Computed values

Compound, Symmetry, Case, Theory, Result, experiment
Mg₃HgTe₄, "P-43m, No. 215", at 6 GPa, HSE06, calculated smallest valence-to-conduction band gap at the same k-point 2.190 eV, -
SrPdH₆, "R-3m, No. 166", -, revPBE0, calculated smallest valence-to-conduction band gap at the same k-point 4.256 eV, -
CsIrS₂, "P-3m1, No. 164", -, RS-DDH, calculated smallest valence-to-conduction band gap at the same k-point 2.407 eV, -
Na₂AgP, "Cmcm, No. 63", -, HSE06, calculated smallest valence-to-conduction band gap at the same k-point 1.266 eV, -
BiS₂ (bismuth disulfide), "P-1, No. 2", -, rVV10, calculated smallest valence-to-conduction band gap at the same k-point 1.153 eV, -
BeP, "C2/m, No. 12", -, r2SCAN, calculated smallest valence-to-conduction band gap at the same k-point 1.933 eV, -
ilmenite-type zinc metastannate, "R-3, No. 148", -, HSE06, calculated smallest valence-to-conduction band gap at the same k-point 3.495 eV, "optical gap 3.7 eV (at an unstated temperature, by optical absorption)"
GaAl₃N₃P, "Amm2, No. 38", at 1.5 GPa, HSE06, calculated smallest valence-to-conduction band gap at the same k-point 0.396 eV, -
Cs₃TaS₂Se₂, "Fmm2, No. 42", +1% biaxial strain parallel to (001), HSE06, "calculated smallest valence-to-conduction band gap at the same k-point 3.401 eV; total energy per atom referenced to zero strain 0.802 meV/atom; average in-plane normal stress (+ tensile, − compressive) 0.311 GPa", -
AlN (aluminum nitride), "P4₂/mnm, No. 136", +2% biaxial strain parallel to (110), B3PW91, calculated smallest valence-to-conduction band gap at the same k-point 5.346 eV, "AlN (F-43m): smallest direct gap 5.93 eV (film, spectroscopic ellipsometry)"
Rb₂PbF₂Cl₂, "I4/mmm, No. 139", at the lattice parameters of Cs₂PbF₂Cl₂, HSE06, calculated smallest valence-to-conduction band gap at the same k-point 4.629 eV, -
3R-silver indium oxide, -, -, r2SCANh, calculated smallest valence-to-conduction band gap at the same k-point 2.388 eV, "smallest direct gap 3.0 eV (3-layer polytype, powder, diffuse reflectance)"
Rb₂YScSe₄, "P2/m, No. 10", -, GW (G₀W₀@PBEsol), calculated smallest valence-to-conduction band gap at the same k-point 3.033 eV, -
bixbyite-type aluminium oxide, -, -, HSE06, calculated smallest valence-to-conduction band gap at the same k-point 7.351 eV, "Al2O3 (sapphire, R-3c): band gap 9.0 eV (300 K)"
In2GaAl3P6, P-4m2, -, M06-2X, calculated smallest valence-to-conduction band gap at the same k-point 4.455 eV, -
ZnIn₂Se₄ (zinc indium selenide), "P-42m, No. 111", -2% biaxial strain parallel to (001), HISS, "calculated smallest valence-to-conduction band gap at the same k-point 2.339 eV; total energy per atom referenced to zero strain 4.158 meV/atom; average in-plane normal stress (+ tensile, − compressive) -1.278 GPa", "unstrained ZnIn2Se4 (alloy, I-42m): smallest direct gap 1.82 eV"
MgCd₃S₂Se₂, "R3m, No. 160", +2% biaxial strain parallel to (0001), DSH, calculated smallest valence-to-conduction band gap at the same k-point 1.557 eV, -
RbAg₃Se₂, "P-3m1, No. 164", -, LDA (VWN), calculated smallest valence-to-conduction band gap at the same k-point 1.885 eV, -
Mg₃HgO₄, "R-3m, No. 166", -, WC, calculated smallest valence-to-conduction band gap at the same k-point 1.252 eV, -
InGaTe₃, "P2₁/m, No. 11", -, HSE06+D3(BJ), calculated smallest valence-to-conduction band gap at the same k-point 0.478 eV, -
BaAlGaSe₄, "Ama2, No. 40", "ε = +3% along [001], all other strain components zero", DD-RSH-CAM, calculated smallest valence-to-conduction band gap at the same k-point 4.101 eV, -
tetragonal YNbO4, I41/a, +0.8% biaxial strain in the (001) plane, AM05, calculated smallest valence-to-conduction band gap at the same k-point 3.891 eV, "unstrained YNbO4 (monoclinic fergusonite, C2/c): band gap 4.55 eV (powder, UV-vis diffuse reflectance)"
Ta₂O₅ (tantalum(V) oxide), "Cmmm, No. 65", +4.5% shear deformation between [001] and [100], HSE06, calculated smallest valence-to-conduction band gap at the same k-point 4.215 eV, "unstrained Ta2O5 (Amm2): band gap 4.0 eV (powder, diffuse reflectance)"
CsRbCd₂P₂, "P4mm, No. 99", -, HSE06, calculated smallest valence-to-conduction band gap at the same k-point 1.326 eV, -
vacancy-ordered double perovskite rubidium hexachloroplumbate, "Fm-3m, No. 225", at the lattice parameters of Rb₂PoCl₆, r2SCAN, calculated smallest valence-to-conduction band gap at the same k-point 1.645 eV, -
Ba2YTaO6, C2/m, -, LDA, calculated smallest valence-to-conduction band gap at the same k-point 3.469 eV, "Ba2YTaO6 (Fm-3m): band gap 4.6 eV (powder, diffuse reflectance)"
Mg₄S₂SeTe, "I-42m, No. 121", -, HSE06, calculated smallest valence-to-conduction band gap at the same k-point 3.181 eV, -
Li₃VO₄ (lithium orthovanadate), "C2/m, No. 12", -, HISS, calculated smallest valence-to-conduction band gap at the same k-point 3.135 eV, "Li3VO4 (Pmn21): optical gap 3.87 eV (single crystal, UV-visible transmission edge)"
SrSnS₂, "R-3m, No. 166", at the lattice parameters of SrPbS₂, DSH, calculated smallest valence-to-conduction band gap at the same k-point 2.129 eV, -
TlPF6, R-3m, -, r2SCAN0, calculated smallest valence-to-conduction band gap at the same k-point 8.445 eV, -
In₂AlGaPAs₃, "Cm, No. 8", -, B3PW91, calculated smallest valence-to-conduction band gap at the same k-point 1.555 eV, -
GaAl₃N₄, "P-4m2, No. 115", -1% biaxial strain parallel to (100), evGW0@PBEsol, calculated smallest valence-to-conduction band gap at the same k-point 4.827 eV, "Al0.75Ga0.25N (alloy, wurtzite, P63mc): band gap 5.25 eV (film, 300 K, deep-UV photoluminescence)"